Simulation summary

GGA-PBE predicts that hcp Au [P63/mmc] has a ρ of 18.19 g/cm3, a ⟨dNN⟩ of 2.910 Å, a cell length a of 2.910 Å, a lattice parameter c of 4.904 Å and an average of the 12 shortest interatomic distances from the Au site of 2.941 Å. As measured, it has a = 2.9, c = 4.88 Å (diffraction). As measured, Au (Fm-3m) has a density of 19.3 g/cm³ (pure).
GGA-PBEsol gives tetragonal YNbSi₄ [I4/mmm, #139] a ρ of 4.448 g/cm3, a ⟨dNN⟩ of 2.632 Å, a cell length a of 5.131 Å, a lattice parameter c of 8.342 Å and an average of the 8 shortest interatomic distances from the Y site of 2.764 Å.
GGA-PBEsol gives orthorhombic Re₃Fe₃Pt₂ [Amm2, #38] a ρ of 17.57 g/cm3, a ⟨dNN⟩ of 2.530 Å, a cell length a of 4.226 Å, a length of lattice vector b of 5.401 Å, a lattice parameter c of 9.244 Å and an average of the 12 shortest interatomic distances from the Fe site of 2.637 Å.
GGA-PBEsol predicts that trigonal ZrSi₇C₈ [P3m1, #156] has a ρ of 3.630 g/cm3, a ⟨dNN⟩ of 1.907 Å, a cell length a of 3.122 Å, a lattice parameter c of 20.80 Å and an average of the 4 shortest interatomic distances from the Zr site of 2.117 Å.
r2SCAN meta-GGA gives hexagonal ordered Si₀.₅Sn₀.₅ [P6₃mc, #186] a ρ of 4.484 g/cm3, a ⟨dNN⟩ of 2.600 Å, a cell length a of 4.238 Å, a lattice parameter c of 6.990 Å and a minimum nearest-neighbour distance for Sn of 2.600 Å.
PBE+D3(BJ) predicts that hexagonal NbSTe [P6̄m2, #187] (ordered P6̄m2 structure with 5% unlike-atom pairs) has a ρ of 6.423 g/cm3, a ⟨dNN⟩ of 2.597 Å, a cell length a of 3.447 Å and a lattice parameter c of 25.38 Å.
GGA-PBEsol predicts that monoclinic Al₅BP₆ [Cm, #8] has a ρ of 2.449 g/cm3, a ⟨dNN⟩ of 2.199 Å, a cell length a of 6.496 Å, a length of lattice vector b of 11.29 Å, a lattice parameter c of 6.499 Å and a lattice angle β of the conventional cell of 109.3 deg.
DFT-LDA gives tetragonal ordered Cd₀.₅Zn₀.₅Te [P4̄m2, #115] a ρ of 6.090 g/cm3, a ⟨dNN⟩ of 2.643 Å, a cell length a of 4.357 Å, a lattice parameter c of 6.220 Å and an average of the 4 shortest interatomic distances from the Te site of 2.678 Å.
PBE+D3(BJ) gives rhombohedral AsSbSTe₂ [R3m, #160] a ρ of 6.074 g/cm3, a ⟨dNN⟩ of 2.831 Å, a cell length a of 4.016 Å, a lattice parameter c of 28.42 Å and an average of the 6 shortest interatomic distances from the As site of 2.789 Å.
DFT-LDA predicts that triclinic GeSiS₂Se₂ [P1, #1] (ordered P1 structure with 58% unlike-atom pairs) has a ρ of 3.874 g/cm3, a ⟨dNN⟩ of 2.194 Å, a cell length a of 5.961 Å, a length of lattice vector b of 6.038 Å and a lattice parameter c of 7.785 Å.
GGA-PBE gives tetragonal YbBi₂O₄Cl [P4/mmm, #123] a ρ of 8.308 g/cm3, a ⟨dNN⟩ of 2.392 Å, a cell length a of 3.899 Å, a lattice parameter c of 9.076 Å and an average of the 8 shortest interatomic distances from the Yb site of 2.398 Å. Experimentally, it has a = 3.82, c = 8.817 Å (tetragonal P4/mmm, 30 K, time-of-flight neutron powder diffraction).
GGA-PBEsol predicts that orthorhombic MgCdZn₂O₄ [Ima2, #46] has a ρ of 5.109 g/cm3, a ⟨dNN⟩ of 1.978 Å, a cell length a of 6.618 Å, a length of lattice vector b of 7.866 Å and a lattice parameter c of 8.278 Å.